DFT results

B1 AgCl | GGA-PBEsol | a-axis lattice constant 5.446 angstrom | crystallographic density D<sub>x</sub> 5.893 g/cm³ | mean distance to the closest neighbouring atom 2.723 angstrom | mean separation ⟨d⟩ between silver and its 6 closest neighbors 2.723 angstrom; vs measured: a = 5.54 Å, density 5.589 g/cm³ (rock salt, 293 K, X-ray)
tetragonal PbTiO<sub>3</sub>, -2% (001) biaxial strain | GGA-PBEsol | a-axis lattice constant 3.785 angstrom | crystallographic density D<sub>x</sub> 7.717 g/cm³ | mean distance to the closest neighbouring atom 1.976 angstrom | maximum distance from Pb to its first-shell neighbors 2.773 angstrom | ε<sub>⊥</sub> (normal to the (001) plane) 6.956 %; vs measured: unstrained PbTiO3 (macedonite, tetragonal perovskite, P4mm): density 7.82 g/cm³; unstrained PbTiO3 (tetragonal perovskite, P4mm): a = 3.899, c = 4.153 Å (298 K)
NbSiC<sub>2</sub> (P-4m2) | GGA-PBEsol | a-axis lattice constant 3.192 angstrom | c 4.799 angstrom | crystallographic density D<sub>x</sub> 4.924 g/cm³ | mean distance to the closest neighbouring atom 1.960 angstrom
Ti<sub>2</sub>InC MAX phase | GGA-PBEsol | a-axis lattice constant 3.108 angstrom | c 14.03 angstrom | crystallographic density D<sub>x</sub> 6.300 g/cm³ | mean distance to the closest neighbouring atom 2.330 angstrom | shortest In–X distance (X in the first shell) 2.999 angstrom | maximum distance from In to its first-shell neighbors 3.108 angstrom; vs measured: a = 3.134, c = 14.077 Å (polycrystal, X-ray diffraction), density 6.19 g/cm³ (X-ray diffraction)
Pt, at p = 6 GPa | GGA-PBEsol | a-axis lattice constant 3.893 angstrom | crystallographic density D<sub>x</sub> 21.97 g/cm³ | mean distance to the closest neighbouring atom 2.752 angstrom | shortest Pt–X distance (X in the first shell) 2.752 angstrom | maximum distance from Pt to its first-shell neighbors 2.752 angstrom | volume change -1.959 %; vs measured: Pt (cubic, Fm-3m) at ambient pressure: density 21450 kg/m³ (293 K); Pt (fcc, Fm-3m) at ambient pressure: a = 3.92 Å
NiAs-type ScTe, under uniaxial strain of +2.4% in the [0001] direction | GGA-PBEsol | a-axis lattice constant 3.999 angstrom | c 7.106 angstrom | crystallographic density D<sub>x</sub> 5.823 g/cm³ | mean distance to the closest neighbouring atom 2.913 angstrom | shortest Te–X distance (X in the first shell) 2.913 angstrom | maximum distance from Te to its first-shell neighbors 2.913 angstrom; vs measured: unstrained ScTe (NiAs type, P63/mmc): a = 4.12, c = 6.748 Å (298 K); unstrained ScTe (hexagonal, P63/mmc): density 5.65 g/cm³ (298 K)
Ni<sub>3</sub>Si (Pm-3m) | GGA-PBEsol | a-axis lattice constant 3.462 angstrom | crystallographic density D<sub>x</sub> 8.173 g/cm³ | mean distance to the closest neighbouring atom 2.448 angstrom; vs measured: a = 3.506 Å, density 7.87 g/cm³
alpha-BeSO<sub>4</sub>, +2% (001) biaxial strain | GGA-PBEsol | a-axis lattice constant 4.618 angstrom | c 6.855 angstrom | crystallographic density D<sub>x</sub> 2.386 g/cm³ | mean distance to the closest neighbouring atom 1.505 angstrom | shortest Be–X distance (X in the first shell) 1.625 angstrom | maximum distance from Be to its first-shell neighbors 1.625 angstrom; vs measured: unstrained BeSO4 (I-4): a = 4.49, c = 6.9 Å (diffraction); unstrained BeSO4 (tetragonal, I-4): density 2.443 g/cm³ (298 K)